DFT results

Compound & Symmetry & Theory & Remark & Result & lab value \\
\hline
orthorhombic YMnO$_3$ & Pnma & PBE & - & mean atomic volume 11 Å^3/atom & YMnO3 (P63cm): volume 12.52 Å³/atom (200 K, diffraction) \\
SnTaS$_2$ & P6$_3$/mmc & r2SCAN+rVV10 & - & net magnetic moment μ 0.0 μB per atom & - \\
NaB$_3$O$_5$ & C222$_1$ & r2SCAN+rVV10 & - & theoretical E$_g$ (direct) 5.96 eV & - \\
Cs$_2$CrP$_2$ & P$\bar{1}$ & r2SCAN+rVV10 & - & maximum atomic magnetic moment μ$_{max}$ 1.87 Bohr magnetons; volume magnetization μ$_{0M}$ 0.00 T; energy gain of the FM state over the most stable alternative spin configuration -22 meV per magnetic atom & - \\
S$_4$I & P2$_1$ & r2SCAN+D4 & - & theoretical E$_g$ (direct) 1.93 eV & - \\
ReIr & Pmma & PBE & - & theoretical density 21.58 g/cm^3; E$_{hull}$ (compound itself excluded from the hull) -109 meV atom⁻¹; cohesion energy 7.88 eV/atom; electronic density of states at the Fermi level N(E$_F$) 0.52 per eV per atom & - \\
CaLu$_2$HfO$_4$F$_4$ & I$\bar{4}$ & r²SCAN & - & ΔH$_f$ -4.0 eV/atom & - \\
NbMo$_3$Tc$_3$ & P$\bar{6}$m2 & r2SCAN+rVV10 & - & ΔH$_f$ 0.0 eV/atom & - \\
tetragonal K$_2$SnCl$_6$ & - & PBE & - & ΔH$_f$ -1.5 eV/atom & K2SnCl6 (Fm-3m): formation enthalpy -1518 kJ/mol (single crystal, 298 K) \\
Sr$_3$Co$_2$O$_5$I$_2$ & C2/m & r²SCAN & - & maximum atomic magnetic moment μ$_{max}$ 2.64 Bohr magnetons; volume magnetization μ$_{0M}$ 0.00 T; energy gain of the FM state over the most stable alternative spin configuration -122 meV per magnetic atom & - \\
Ta$_4$As$_3$Te & P$\bar{6}$m2 & r²SCAN & - & shear modulus G 100 GPa; E-modulus 250 GPa & - \\
RhTeI & P3m1 & HSE06 & - & theoretical E$_{gap}$ 0.6 eV & - \\
SiHS & I41 & HSE06 & - & theoretical E$_g$ (direct) 4.38 eV & - \\
Li$_3$Ba$_2$TaN$_4$ & C2/c & r²SCAN & - & theoretical density 5.73 g/cm^3; E$_{hull}$ (compound itself excluded from the hull) -24 meV atom⁻¹; cohesion energy 4.62 eV/atom & - \\
PrNiGe & P6$_3$/mmc & PBE & - & mean atomic volume 21 Å^3/atom & - \\
Cs$_7$Cr$_2$F$_{11}$ & I4/mmm & r2SCAN+U & - & theoretical E$_{gap}$ 0.5 eV & - \\
Ba2GdPaO6 & Fm-3m & r²SCAN & the magnetic order is undecided & maximum atomic magnetic moment μ$_{max}$ 6.83 Bohr magnetons; volume magnetization μ$_{0M}$ 0.47 T; energy gain of the FM state over the most stable alternative spin configuration 0.0 meV per magnetic atom & - \\
Ba$_2$Ca(BO$_3$)$_2$ & C2/m & r²SCAN & - & shear modulus G 38 GPa; E-modulus 99 GPa & - \\
Fe$_3$(PO$_4$)$_2$Cl$_3$ & P$\bar{1}$ & r2SCAN+U & - & maximum atomic magnetic moment μ$_{max}$ 3.82 Bohr magnetons; volume magnetization μ$_{0M}$ 0.00 T; energy gain of the FM state over the most stable alternative spin configuration -17 meV per magnetic atom & - \\
ordered FeSe$_{0.5}$S$_{1.5}$ & Pm & HSE06 & - & theoretical E$_g$ (direct) 2.39 eV & - \\
orthorhombic CsCrO2 & No. 33 & r2SCAN+U & - & maximum atomic magnetic moment μ$_{max}$ 2.37 Bohr magnetons; volume magnetization μ$_{0M}$ 0.47 T; energy gain of the FM state over the most stable alternative spin configuration 13 meV per magnetic atom & - \\
Pm$_4$Bi$_2$O$_9$ & C2/m & r²SCAN & - & ΔH$_f$ -2.9 eV/atom & - \\
CsNiCrF$_6$ & Imma & r²SCAN & - & mean atomic volume 15 Å^3/atom & - \\
NaCuO & I4/mmm & r2SCAN+rVV10 & - & ΔH$_f$ -1.1 eV/atom & - \\
Na$_2$CuF$_4$ & P2$_1$/c & constrained RPA (on PBEsol's bands without spin) & - & partially screened Coulomb interaction U of the frontier d bands (cRPA) 4.5 eV; U/W (cRPA, frontier d bands) 20.42; interionic electron-transfer cost normalised to the hopping-induced spread of the orbitals 27.36 & - \\
CsKCoO3 & Cmcm & r2SCAN+U & - & mean atomic volume 17 Å^3/atom & - \\
Lu2B4O8(C2O4) & C2 & HSE06 & - & theoretical E$_g$ (direct) 5.41 eV & - \\
LiAg3S2 & Ibam & r2SCAN+rVV10 & - & theoretical density 5.24 g/cm^3; E$_{hull}$ (compound itself excluded from the hull) 17 meV atom⁻¹; cohesion energy 3.32 eV/atom & - \\
beta-BaZn$_2$P$_2$ & - & HSE06 & - & theoretical E$_{gap}$ 0.5 eV & - \\
SrP2O6 & C2221 & r²SCAN & - & theoretical E$_g$ (direct) 6.17 eV & - \\
NaFeF3 & Cmcm & r²SCAN & - & theoretical E$_g$ (direct) 1.15 eV & - \\
CsWOF$_5$ & Imm2 & r²SCAN & - & ion-clamped dielectric constant (r²SCAN) 1.91 & - \\